Task: estimate the revTPSS result for Mo3ZrN4 (P-3m1) (at 9 gigapascals).
Answer: density of states within about 0.2 eV of the Fermi energy 0.369 states/eV per atom

Q: What does HSE06@PBE give for Al3InSb4 (Amm2) (uniaxial [001] strain of +1%)?
A: The computed Eg (direct) is 1.303 eV.

Q: What does MACE-MPA-0 (machine-learned potential) give for SnSiSb2 (P4/mmm)?
A: The polycrystalline shear modulus in the Voigt-Reuss-Hill approximation is 8.17 GPa, the E_VRH is 23.41 GPa, the C11 is 69.06 GPa, the C12 is 62.60 GPa, the C13 is 52.25 GPa and the C33 is 57.72 GPa.

Q: What does DFT (r2SCAN) give for Mo3Nb (Cmmm) (uniaxial [010] strain of -2%)?
A: The density of states within about 0.2 eV of the Fermi energy is 0.483 states/eV per atom, the average band velocity magnitude at EF is 7.372 10⁵ m/s, the strain-induced change in total energy is 5.676 meV per atom and the σ_uniaxial (tensile > 0) is -5.640 GPa.

Task: estimate the PET-OMat-S (machine-learned potential) result for Sc2Y3BN6 (P3m1).
Answer: lowest zone-centre optic mode frequency (negative when imaginary) -499.3 1/cm

Q: What does PW91 give for TiSiC2 (P63mc)?
A: The directionally averaged hole effective mass (harmonic mean) is 0.675 mₑ.

Task: estimate the DFT-PBE result for CdFe2O4 (I41/amd) (+2% biaxial strain in the (001) plane, other dimensions held).
Answer: maximum spin magnetic moment on a single atom 3.800 μB

Task: estimate the SevenNet-l3i5+D3(BJ) (machine-learned potential) result for Mg3Cd3S4Se2 (Cm) (remark: without LO-TO splitting).
Answer: highest phonon wavenumber at q = 0 (without LO–TO splitting) 275 1/cm

Task: estimate the DFT (LDA) result for a two-dimensional crystal of GaSbSe2Te (remark: doubtful).
Answer: ionization potential 5.3 eV

Task: estimate the DFT-PBEsol result for Cd2Zn3S3Se2 (R3m).
Answer: electron effective mass m* 0.11 mₑ

Q: What does SevenNet-l3i5 (machine-learned potential) give for CSn9 (I-4) (remark: without LO-TO splitting)?
A: The highest phonon wavenumber at q = 0 (without LO–TO splitting) is 356 1/cm.

Measurements on unstrained Cu2O (cuprite, Pn-3m) find a band gap of 2.17 eV (single crystal, 1.2 K, optical absorption).
Q: What does PBE0 give for cuprite (Cu2O) ((110) biaxial strain, ε = -1.2%)?
A: The computed Eg (direct) is 2.848 eV.

Q: What does DFT-PBEsol give for CuRb4PBr3 (P-6m2) (at 1 gigapascals)?
A: The net spin moment is 0.0 Bohr magnetons per atom.

Task: estimate the vdW-DF-cx result for ZrTiGe2 (R-3m).
Answer: enthalpy of formation -0.7 eV/atom

Measurements on unstrained CdTe (F-43m) find a highest zone-centre phonon of 141 cm⁻¹ (Raman scattering).
Task: estimate the MACE-MPA-0 (machine-learned potential) result for zinc-blende CdTe (F-43m) (+0.8% uniaxial strain along [001]) (remark: without LO-TO splitting).
Answer: highest phonon wavenumber at q = 0 (without LO–TO splitting) 124 1/cm

Task: estimate the PBE+U result for Ta3SbO10 (Pmm2).
Answer: directionally averaged hole effective mass (harmonic mean) 1.832 mₑ